## monoclinic Mg₄Ti₃O₁₀ (space group C2)
hybrid DFT (HSE06) results
V/N: 11 Å³ per atom

## hexagonal MgPt₃TlSb (space group P6₃/mmc)
r2SCAN+rVV10 results
magnetic moment per atom: 0.0 Bohr magnetons per atom

## rhombohedral TlBiS₂ (space group R3̄m)
DFT (r2SCAN) results
calculated direct gap Eg^dir: 0.72 eV
measured: band gap 0.4 eV

## NaZr8In4Al2N4 (space group Pmm2)
DFT (PBEsol) results
ΔHf: -1.0 eV atom⁻¹

## NaSnP (space group Pnma)
hybrid DFT (HSE06) results
calculated direct gap Eg^dir: 0.69 eV

## orthorhombic Ag₂Te (space group P2₁2₁2₁)
hybrid DFT (HSE06) results
calculated bandgap: 0.0 eV
measured: Ag2Te (P21/c): band gap 0.06 eV

## Cs2C2O4 (space group Pbam), (111) surface
DFT (r2SCAN) results
surface energy per unit area: 0.2 J/m2

## tetragonal TiNbV₂O₉F (space group P4/n)
r2SCAN+U+rVV10 results
bulk modulus: 55 GPa

## hexagonal NaBe₆Sc₄Si₁₂O₃₆(202̄1) slab (space group P6/m)
DFT (r2SCAN) results
surface energy per unit area: 1.6 J/m2

## orthorhombic NaCaVO₄ (space group Cmcm)
DFT (r2SCAN) results
magnetic moment per atom: 0.0 Bohr magnetons per atom

## orthorhombic MnB₂ (space group Pnma)
DFT (r2SCAN) results
bulk modulus: 296 GPa
measured: MnB2 (P6/mmm): bulk modulus 169.9 GPa (powder, X-ray diffraction in a diamond anvil cell)

## cubic Sc₃Ti₄WTc₄Ru₄ (space group Fm3̄m)
DFT (r2SCAN) results
V/N: 15 Å³ per atom